Calculations on TiTaCo2Si2 [Pmn21] (+1% uniaxial strain along [001]) with PBEsol yield a longest center-to-vertex distance in the Ti coordination polyhedron of 2.864 Å and an avg. transverse strain ε_T of -0.301 %.
Experiment gives MnSe (cubic, Fm-3m) a density of 5.45 g/cm³ (298 K). Calculations on cubic manganese selenide [No. 225] with LDA yield a lattice parameter a of 5.117 Å, a density ρ of 6.638 g cm⁻³ and an average nearest-neighbour interatomic distance of 2.559 Å.
Calculations on monoclinic NbSn2Te6 [No. 12] (using the NbPt2Te6 cell parameters) with PBEsol yield an average DOS within approximately ±0.2 eV of the Fermi level of 0.569 states/eV per atom.
With PET-OMat-S (machine-learned potential), we obtain for MgFe2O4 [I41/amd] (-1.6% uniaxial strain along [100]) (remark: doubtful) a strain energy per atom of 1.656 meV per atom and an axial stress under uniaxial loading (tensile positive) of -2.906 GPa.
With rSCAN, we obtain for orthorhombic ordered Zr0.5Ti0.5Si [No. 59] an average DOS within approximately ±0.2 eV of the Fermi level of 0.372 states/eV per atom.
With PBEsol, we obtain for tetragonal Ba2ZrSnO6 [No. 123] a ΔE_f of -2.87 eV/atom.
Calculations on monoclinic ordered Sn0.5Si0.5O2 [No. 3] (biaxial ε_∥ = -2%, (001) plane) with rigid-ion Morse (force field) yield a strain energy per atom of 1.472 meV per atom and a mean in-plane normal stress in the tension-positive convention of -0.799 GPa.
Calculations on orthorhombic Pb3SeO6 [No. 63] with LDA yield an atomic volume of 18.3 Å³ per atom.
Calculations on tetragonal SrGeTi2O6 [No. 99] with MACE-MPA-0 (machine-learned potential) (remark: doubtful: it relaxed to a cell whose proportions differ from the given one's by over 8%) yield a single-crystal elastic constant C44 of 30.43 GPa, a Poisson's ratio (Hill) of 0.263, a polycrystalline longitudinal elastic wave velocity v_l of 5.388 km/s, a transverse acoustic velocity v_T in polycrystalline form of 3.056 km/s and a Debye temperature from elastic constants of 418.7 K.
Calculations on trigonal ordered In0.5Ga0.5Sb [No. 156] with PBE yield a lowest zone-center optical phonon frequency (negative if imaginary) of 34.12 1/cm.
Calculations on tetragonal ordered ZnTe0.5Se0.5 [No. 115] (+1% equibiaxial strain in (100), other strain components zero) with PBE (remark: doubtful) yield a direction-averaged optical dielectric constant of 8.488.
Calculations on tetragonal Ag9InSnSb [No. 99] with SevenNet-l3i5 (machine-learned potential) yield a shear modulus (VRH average) of 10.56 GPa, a VRH Young's modulus of 30.29 GPa, a single-crystal elastic constant C11 of 93.04 GPa, a single-crystal elastic constant C12 of 68.82 GPa, a single-crystal elastic constant C13 of 68.37 GPa and a single-crystal elastic constant C33 of 91.94 GPa.
Calculations on monoclinic SiWO5 [No. 6] (biaxial ε_∥ = +0.5%, (001) plane) with rev-vdW-DF2 yield a calculated E_gap of 2.73 eV.
With PET-OMAD-S (machine-learned potential), we obtain for orthorhombic LuScInN3 [No. 44] a bulk elastic modulus of 195 GPa.
Calculations on orthorhombic NbWO4 [No. 65] with PBEsol yield a lattice parameter a of 6.982 Å, a b of 7.042 Å, a unit-cell parameter c of 2.765 Å, a density ρ of 8.323 g cm⁻³, an average nearest-neighbour interatomic distance of 1.992 Å and a smallest first-neighbour distance of oxygen of 1.957 Å.
With PBEsol, we obtain for tetragonal ordered AgGa0.5Al0.5S2 [No. 82] (biaxial ε_∥ = +0.8%, (001) plane) a strain energy per atom of 0.545 meV per atom and a mean in-plane normal stress in the tension-positive convention of 0.521 GPa.
Experimentally, LuMn6Sn6 (P6/mmm) has an ordered moment of 2.14 μB (for Mn, 2 K, neutron diffraction). With PBE, we obtain for kagome LuMn6Sn6 [No. 191] an average DOS within approximately ±0.4 eV of the Fermi level of 0.514 states/eV per atom, a degree of spin polarisation around E_F of -19.52 % and a highest spin magnetic moment among all atomic sites of 2.285 μ_B.
With HSE06@PBE, we obtain for a 2D sheet of Ba3SnO4 (uniaxial Δa/a_0 = +1%, with a the shortest lattice vector) a calculated E_gap of 1.26 eV.
With PBE, we obtain for fluorite-type nickel disilicide (pressure: 4.5 GPa) an average DOS within approximately ±0.2 eV of the Fermi level of 0.292 states/eV per atom and an avg. Fermi velocity v_F of 6.727 10⁵ m/s.
Calculations on monoclinic Sn3Se2 [No. 11] with r²SCAN yield an average DOS within approximately ±0.2 eV of the Fermi level of 0.169 states/eV per atom.
Calculations on monoclinic ordered Zr0.5Ti2.5CN [No. 5] with revTPSS yield an average DOS within approximately ±0.2 eV of the Fermi level of 0.760 states/eV per atom.
When Ag3AsSe3 (R3c) is measured, the volume is 23.06 Å³/atom (diffraction). With r²SCAN, we obtain for rhombohedral Ag3AsSe3 [No. 161] an atomic volume of 23.9 Å³ per atom.
Experimentally, Tl (Im-3m) has a volume of 29.25 Å³/atom (diffraction). With PBEsol, we obtain for Tl [Im-3m] an atomic volume of 28.6 Å³ per atom.
With LAK, we obtain for orthorhombic CuCo2O2S2 [No. 74] (remark: doubtful) an average DOS within approximately ±0.4 eV of the Fermi level of 0.431 states/eV per atom.
With LDA, we obtain for trigonal CSi7 [No. 156] an average DOS within approximately ±0.2 eV of the Fermi level of 0.104 states/eV per atom.
Calculations on trigonal RbLiSO [No. 156] with PBE+SOC yield a m_h* (harmonic average over directions) of 2.511 m_e.
With HSE06, we obtain for monoclinic YSc2InN4 [No. 10] (+3% [100]/[010] shear strain) (remark: doubtful: it includes the strain energy of another functional's geometry) a strain energy per atom of 4.993 meV per atom.
With PBE+U, we obtain for monoclinic Li4Fe3CoO8 [No. 12] a highest spin magnetic moment among all atomic sites of 4.280 μ_B.
As measured, AlH3 (R-3c) at ambient pressure has an optical gap of 3.72 eV (powder, UV-vis diffuse reflectance absorption edge). With GW (G₀W₀@PBE), we obtain for AlH3 [R-3c] (at 3 GPa) a calculated E_gap of 4.70 eV.
With rev-vdW-DF2, we obtain for trigonal Ge2SbAuTe5 [No. 156] (biaxial ε_∥ = -1%, (0001) plane) an average DOS within approximately ±0.2 eV of the Fermi level of 0.622 states/eV per atom and a strain energy per atom of 1.312 meV per atom.
As measured, Te (P3121) has a volume of 33.94 Å³/atom (diffraction). With r²SCAN, we obtain for trigonal Te [P3121] an atomic volume of 35.7 Å³ per atom.
Calculations on orthorhombic Nb2VN3 [No. 71] with PBE yield a magnetic moment per atom of 0.17 Bohr magnetons per atom.